Simulation summary

K4SnSe4 (Pnma), (001) surface | r2SCAN meta-GGA (remark: perhaps lowered by a distortion) | surface formation energy: 0.25 J/m2
MgNiO2 (I4_1/amd) | HSE06 hybrid DFT | max. atomic moment: 1.68 μ_B | magnetisation μ0M: 0.00 T | lowest energy among non-FM spin configurations, referenced to FM: -84 meV per magnetic atom
ReO3-type UO3 | r2SCANh | magnetic moment per atom: 0.00 μB/atom
CsBaSr2Ge4 (Pmmn) | r2SCAN meta-GGA | mean atomic volume: 32.4 Å^3/atom
Cs2AuI5 (I4mm) | r2SCAN+rVV10 | magnetic moment per atom: 0.00 μB/atom
CrUO4 (Pbcn) | r2SCAN+U | overpotential for the oxygen evolution reaction (OER): 1.23 V | free energy change from *OH to *O: 0.80 eV | OH adsorption free energy: 0.57 eV | absolute difference between 1.6 eV and the free energy change of the OH-to-O step: 0.80 eV
W4As3S8 (P-3) | r2SCAN meta-GGA | mean atomic volume: 21.7 Å^3/atom
BiZnO2Cl (P4mm) | r2SCAN meta-GGA | shear modulus: 25 GPa | Young's modulus of elasticity: 67 GPa
ScVOs2 (Fm-3m) | r2SCAN meta-GGA | mean atomic volume: 14.8 Å^3/atom
ordered Sn0.1Ge0.9 (I-4) | HSE06 hybrid DFT | mean atomic volume: 24.0 Å^3/atom
cubic perovskite RbTaO3, (211) facet | r2SCAN meta-GGA | surface formation energy: 0.74 J/m2
B1 CaTe | r2SCAN+rVV10 | mean atomic volume: 32.0 Å^3/atom; vs expt.: volume 31.93 Å³/atom (diffraction)